DFT results

B3LYP run on La2FeAlO6 [R-3] (remark: not the ground state) finished: calculated widest band gap in the vicinity of the Fermi level = 3.632 eV, calculated ε(lowest unoccupied) − ε(highest occupied) = 3.632 eV, maximum spin magnetic moment on a single atom = 3.987 μ_B
HSE run on KBr [R-3m], Ba substituting for K, under -2.4% of biaxial strain in the (111) plane, 6.25% Ba finished: calculated widest band gap in the vicinity of the Fermi level = 5.083 eV, calculated ε(lowest unoccupied) − ε(highest occupied) = 0.000 eV, total spin moment per cell = 0.998 μ_B, maximum spin magnetic moment on a single atom = 0.007 μ_B; vs lab value: undoped KBr (phase not stated): band gap 7.4 eV (from Wannier series limit, n=1 and 2 lines, optical exciton series)
r2SCAN+D3(BJ) run on ordered Sc0.875In0.125N [C2/m], Hf substituting for Sc (Hf_Sc) (site 4 of 4), 1 in 21 finished: calculated widest band gap in the vicinity of the Fermi level = 0.731 eV, calculated ε(lowest unoccupied) − ε(highest occupied) = 0.000 eV
HSE06@PBE run on Mg5ZnO6 [P-6m2], neutral O vacancy (site 1 of 4), 36-atom cell finished: calculated widest band gap in the vicinity of the Fermi level = 2.397 eV, calculated ε(lowest unoccupied) − ε(highest occupied) = 1.589 eV
r2SCAN+D3(BJ) run on ordered GaP0.75As0.25 [Amm2], neutral P vacancy defect (Vac_P) (site 2 of 2), 32-atom cell (remark: doubtful: the moment doesn't fit the electron count, so bands are partly filled on this k-mesh) finished: calculated widest band gap in the vicinity of the Fermi level = 0.255 eV, calculated ε(lowest unoccupied) − ε(highest occupied) = 0.000 eV; vs lab value: GaP0.75As0.25 (alloy, F-43m): band gap 2.12 eV (300 K, indirect, single-crystal epitaxial film, optical measurement)
PBE0 run on Sb2S3 [C2/m] finished: calculated widest band gap in the vicinity of the Fermi level = 2.155 eV, calculated ε(lowest unoccupied) − ε(highest occupied) = 2.155 eV; vs lab value: Sb2S3 (orthorhombic): band gap 1.7 eV (0 K, approximate)
r²SCAN run on PbGeO3 [C2/m] finished: calculated widest band gap in the vicinity of the Fermi level = 1.477 eV, calculated ε(lowest unoccupied) − ε(highest occupied) = 1.477 eV; vs lab value: PbGeO3 (phase not stated): optical gap 3.94 eV (powder, nanostructure, flower-like microstructures of nanorods 100-300 nm wide, optical absorption edge)
HSE06@PBE run on kalsilite (KAlSiO4) [P63] finished: calculated widest band gap in the vicinity of the Fermi level = 6.324 eV, calculated ε(lowest unoccupied) − ε(highest occupied) = 6.324 eV
r²SCAN run on TaNb2N3 [Cm], W substituting for Ta (W_Ta) (site 1 of 2), 25% W finished: calculated widest band gap in the vicinity of the Fermi level = 0.611 eV, calculated ε(lowest unoccupied) − ε(highest occupied) = 0.000 eV
rev-vdW-DF2 run on ordered Ga0.5Al0.5As [R3m] finished: calculated widest band gap in the vicinity of the Fermi level = 0.892 eV, calculated ε(lowest unoccupied) − ε(highest occupied) = 0.892 eV
SCAN run on ordered PbS0.5Se0.5 [Pm] finished: calculated widest band gap in the vicinity of the Fermi level = 0.651 eV, calculated ε(lowest unoccupied) − ε(highest occupied) = 0.651 eV; vs lab value: PbS0.5Se0.5 (alloy, Fm-3m): band gap 0.33 eV (300 K)
GGA-PBEsol run on ordered Ge0.25Si0.75O2 [P2/m] finished: calculated widest band gap in the vicinity of the Fermi level = 3.489 eV, calculated ε(lowest unoccupied) − ε(highest occupied) = 3.489 eV
PBE0 run on SrCeO3 [P3m1], neutral interstitial Cu (Cu_i), under -1.5% of biaxial strain in the (0001) plane (on the ordered crystal's own axes), 45-atom cell finished: calculated widest band gap in the vicinity of the Fermi level = 1.632 eV, calculated ε(lowest unoccupied) − ε(highest occupied) = 1.166 eV, total spin moment per cell = 1 μ_B, maximum spin magnetic moment on a single atom = 0.312 μ_B
GGA-PBEsol run on MnNiF4 [Cmmm], neutral Ni vacancy defect (Vac_Ni), 24-atom cell finished: calculated widest band gap in the vicinity of the Fermi level = 0.478 eV, calculated ε(lowest unoccupied) − ε(highest occupied) = 0.000 eV
PBE0@PBE run on monoclinic Ga2O3 finished: calculated widest band gap in the vicinity of the Fermi level = 4.771 eV, calculated ε(lowest unoccupied) − ε(highest occupied) = 4.771 eV; vs lab value: band gap 4.9 eV (monoclinic)
HSE06@PBE run on NaTlO2 [R-3m], neutral O vacancy, 28-atom cell finished: calculated widest band gap in the vicinity of the Fermi level = 1.050 eV, calculated ε(lowest unoccupied) − ε(highest occupied) = 1.050 eV
GGA-PBEsol run on HfO2 [Pca21], Nb substituting for Hf, 25% Nb finished: calculated widest band gap in the vicinity of the Fermi level = 3.005 eV, calculated ε(lowest unoccupied) − ε(highest occupied) = 0.000 eV; vs lab value: HfO2 (phase not stated): band gap 6.0 eV (gate dielectric)
r2SCAN+D3(BJ)-ATM run on Zn3Al2SnO8 [Cm], neutral interstitial H (H_i), 28-atom cell finished: calculated widest band gap in the vicinity of the Fermi level = 1.755 eV, calculated ε(lowest unoccupied) − ε(highest occupied) = 0.000 eV
rev-vdW-DF2 run on SnSb2Te4 [R-3m], neutral Te vacancy defect (Vac_Te) (3-fold site), 28-atom cell finished: calculated widest band gap in the vicinity of the Fermi level = 0.215 eV, calculated ε(lowest unoccupied) − ε(highest occupied) = 0.215 eV
PW91 run on ordered In0.75Ga0.25P [P-43m] finished: calculated widest band gap in the vicinity of the Fermi level = 0.827 eV, calculated ε(lowest unoccupied) − ε(highest occupied) = 0.827 eV; vs lab value: In0.75Ga0.25P (P63mc): band gap 1.6 eV (nanostructure, 10 K, photoluminescence assigned to band-to-band emission)
SCAN run on WMoS2Te2 [P-6m2], Ta substituting for Mo (Ta_Mo), 1 in 4 finished: calculated widest band gap in the vicinity of the Fermi level = 0.458 eV, calculated ε(lowest unoccupied) − ε(highest occupied) = 0.000 eV
HSE run on ZrO2 [Ccce], Nb substituting for Zr (Nb_Zr), under +2% of biaxial strain in the (110) plane, 1 in 8 finished: calculated widest band gap in the vicinity of the Fermi level = 3.016 eV, calculated ε(lowest unoccupied) − ε(highest occupied) = 1.792 eV, total spin moment per cell = 1 μ_B, maximum spin magnetic moment on a single atom = 0.781 μ_B; vs lab value: undoped ZrO2 (P21/c): band gap 5.5 eV
HSE06@PBE run on InS [R3m], neutral S vacancy defect (Vac_S) (site 1 of 2), 28-atom cell finished: calculated widest band gap in the vicinity of the Fermi level = 1.499 eV, calculated ε(lowest unoccupied) − ε(highest occupied) = 1.499 eV; vs lab value: undoped InS (Pnnm): band gap 1.9 eV (single crystal, 300 K, optical measurements)
r²SCAN run on GeBi2Te4, Ti substituting for Bi (site 2 of 2) in a sheet, 1 in 8 (remark: doubtful) finished: calculated widest band gap in the vicinity of the Fermi level = 0.350 eV
GGA-PBEsol run on NaLiAsPN4 [I-4], neutral interstitial O (O_i), 32-atom cell finished: calculated widest band gap in the vicinity of the Fermi level = 2.630 eV, calculated ε(lowest unoccupied) − ε(highest occupied) = 2.630 eV
r²SCAN run on Si2GeO6 [C2], N substituting for O (N_O) (site 1 of 3), 16.7% N finished: calculated widest band gap in the vicinity of the Fermi level = 2.612 eV, calculated ε(lowest unoccupied) − ε(highest occupied) = 1.637 eV
HSE run on ordered Zr0.75Ti0.25O2 [I-42m], Hf substituting for Zr (Hf_Zr) (4-fold site), 1 in 12 finished: calculated widest band gap in the vicinity of the Fermi level = 5.061 eV, calculated ε(lowest unoccupied) − ε(highest occupied) = 5.061 eV
HSE run on InAl2P3 [P3m1], neutral Al vacancy defect (Vac_Al) (site 2 of 2), 24-atom cell (remark: doubtful: the moment doesn't fit the electron count, so bands are partly filled on this k-mesh) finished: calculated widest band gap in the vicinity of the Fermi level = 1.132 eV, calculated ε(lowest unoccupied) − ε(highest occupied) = 0.000 eV, total spin moment per cell = 1.5 μ_B, maximum spin magnetic moment on a single atom = 0.246 μ_B
HSE run on KInTe2 [I4/mcm] finished: calculated widest band gap in the vicinity of the Fermi level = 1.784 eV, calculated ε(lowest unoccupied) − ε(highest occupied) = 1.784 eV
PW91 run on ZnIn2S4, Al substituting for Zn (Al_Zn) in a sheet, 1 in 4 (remark: doubtful) finished: calculated widest band gap in the vicinity of the Fermi level = 0.774 eV
GGA-PBEsol run on GaTe, neutral Te vacancy in a sheet, 36-atom cell finished: calculated widest band gap in the vicinity of the Fermi level = 0.606 eV, calculated ε(lowest unoccupied) − ε(highest occupied) = 0.606 eV
GGA-PBEsol run on SiO2 [P212121], Ga substituting for Si (Ga_Si) (site 1 of 2), 1 in 8 finished: calculated widest band gap in the vicinity of the Fermi level = 5.170 eV, calculated ε(lowest unoccupied) − ε(highest occupied) = 0.000 eV; vs lab value: undoped SiO2 (phase not stated): band gap 9.0 eV (indirect)